Calculated properties

DFT (r2SCAN) run on Sr2RuN2 (I4/mmm, no. 139) finished: formation energy per atom = -0.6 eV per atom
DFT (r2SCAN) run on ScTi2InC (P4/mmm, no. 123) finished: formation energy per atom = -0.7 eV per atom
DFT (PBEsol) run on ReB2 (R-3m, no. 166), +1.6% biaxial strain in the (10-10) plane, other dimensions held (remark: without LO-TO splitting) finished: highest phonon wavenumber at q = 0 (without LO–TO splitting) = 852 1/cm
PET-OMat-S (machine-learned potential) run on Li2TlPBr6 (R-3, no. 148) (remark: without LO-TO splitting) finished: highest phonon wavenumber at q = 0 (without LO–TO splitting) = 318 1/cm
optB88-vdW run on La3Ga2 (I4/mmm, no. 139) (remark: doubtful: it includes the strain energy of another functional's geometry) finished: formation energy per atom = -0.4 eV per atom
DFT-LDA run on YFI2 (P63/mmc, no. 194), +3% biaxial strain in the (11-20) plane, other dimensions held finished: calculated VBM–CBM gap = 2.5 eV
SevenNet-0 (machine-learned potential) run on SnNb2O6 (C2/c), -3.6% uniaxial strain along [100] finished: V/N = 13 Å³ per atom [experimental value: unstrained SnNb2O6 (C2/c): volume 12.87 Å³/atom (diffraction)]
MS2 run on WVS3Se (P3m1, no. 156), +0.5% biaxial strain in the (0001) plane finished: DOS near EF (about ±0.2 eV) = 0.229 states/eV per atom, spin polarisation in the vicinity of the Fermi level = -64.50 %, largest local spin magnetic moment μ_spin = 0.933 μ_B